Simulation summary

HSE run on In₂La₂BaSe₇ (Pbam, No. 55) finished: theoretical electronic band gap = 1.6 eV
r2SCAN+rVV10 run on barium nickel tetrafluoride (Cmc2₁, No. 36) finished: unit-cell edge length a = 4.155 Å, b = 14.219 Å, c lattice constant = 5.739 Å; vs observed: a = 4.159, b = 14.492, c = 5.808 Å (296 K, diffraction, on the paper's own axes)
r2SCAN+rVV10 run on Cs2ZnGe3Te8 (P212121) finished: E_form = -0.5 eV/atom
HSE run on W10O29 (P2/m) finished: E_form = -2.1 eV/atom; vs observed: formation enthalpy -16200 kJ/mol for W20O58 (monoclinic)